DFT results

Compound  Space group  System  Theory  Volume [Å³/atom]  experiment
chalcopyrite NaPN2  I-42d  -2.4% biaxial strain in the (001) plane  GGA-PBEsol  11  unstrained NaPN2 (I-42d): volume = 10.78 Å³/atom (diffraction)
tetragonal CsAuI₃  I4/mmm, #139  +2.4% biaxial strain parallel to (100)  MACE-MPA-0+D3(BJ) (machine-learned potential)  43  unstrained CsAuI3 (I4/mmm): volume = 41.49 Å³/atom (297 K, diffraction)
Si₃Ge₂C₃  Cmm2, #35  +1.5% biaxial strain parallel to (001)  GFN1-xTB (tight binding)  14  -
hexagonal lanthanum oxysulfide  P3̄m1, #164  -  MACE-MPA-0 (machine-learned potential)  20  volume = 19.70 Å³/atom (diffraction)
GaAl2Sb3  Cmcm  -  GGA-PBE  29  -
RbW₂O₆  Fd3̄m, #227  -0.8% biaxial strain parallel to (001)  PET-OMAD-S (machine-learned potential)  15  -
TiNi₂In  Fm3̄m, #225  +0.75% biaxial strain parallel to (001)  r2SCAN meta-GGA  14  -
GeSi2O6  C2  +1% biaxial strain in the (001) plane  GGA-PBEsol  13  -
hcp copper  P6₃/mmc, #194  -  EAM (force field)  12  Cu (Fm-3m): volume = 11.49 Å³/atom (180 K, diffraction)
BaSrZr₂O₆  Amm2, #38  -  GGA-PBEsol  14  -
RbTe2O6  Fd-3m  -  r2SCAN meta-GGA  16  -
MgZnTi2O6  R3  -  GGA-PBE  11  -
BaSrZr2S6  P-6m2  at 1 GPa  GGA-PBEsol  23  -
RuSe₂ (ruthenium diselenide)  P4₂/mnm, #136  -  vdW-DF2  24  RuSe2 (Pa-3): volume = 17.42 Å³/atom (diffraction)
Al₃GaSb₄  P4̄3m, #215  external pressure of 1.5 GPa  GGA-PBE  29  -
LiNbO3-type manganese metastannate  -  external pressure of 2.5 GPa  GGA-PBEsol  12  MnSnO3 (R-3) at ambient pressure: volume = 12.02 Å³/atom (diffraction)
LaNi₄Cu  P6̄m2, #187  -  GGA-PBEsol  14  -
Mn2NiAuSb2  R3m  -  PET-OMat-S (machine-learned potential)  20  -
Au₂HgSiTe₄  I4̄2m, #121  -  PBE+D3  31  -
cubic barium titanate  -  starting from the Pm-3m structure  GGA-PBEsol  13  volume = 12.86 Å³/atom (diffraction)
Hf₆ZrC₇  R3̄m, #166  -  GGA-PBEsol  12  -
MoRuSi  F4̄3m, #216  -  GGA-PBE  16  -
β-iron tetraphosphide  C2/c, #15  -  GGA-PBEsol  14  volume = 14.55 Å³/atom (diffraction)
CaFeOS  Cmc2₁, #36  external pressure of 4 GPa  revTPSS  16  CaFeOS (P63mc) at ambient pressure: volume = 17.29 Å³/atom (293 K, diffraction)